HSE gives SnSi3Ge4 in #38 (uniaxially strained by +2.4% along [010]) a calculated E_g^dir of 0.518 eV.
rev-vdW-DF2 gives CdZnS2 in #187 a calculated E_g^dir of 1.055 eV.
GGA-PBE gives LaAgHf2O6 in P4/mmm a calculated E_g^dir of 1.787 eV.
DFT-LDA gives InGa3Al2As6 in #156 a calculated E_g^dir of 0.179 eV.
r²SCAN gives Al2AsBi in #156 (in the Al2AsSb lattice) (remark: doubtful: the gap is so narrow that the bands may be crossed or inverted) a calculated E_g^dir of 0.111 eV.
optB88-vdW gives PtSSe in #12 ((010)-plane biaxial strain: +4.5%) a calculated E_g^dir of 0.455 eV.
Experiment gives CeO2 (Fm-3m) a smallest direct gap of 3.27 eV (cubic fluorite, powder, UV-vis absorption). GGA-PBE predicts that ceria (CeO2) in Fm-3m has a calculated E_g^dir of 2.166 eV.
Measurements on GeO2 (P3121) find a band gap of 6.6 eV (hexagonal, quartz type). HSE06@PBE gives α-quartz GeO2 in #152 a calculated E_g^dir of 4.937 eV.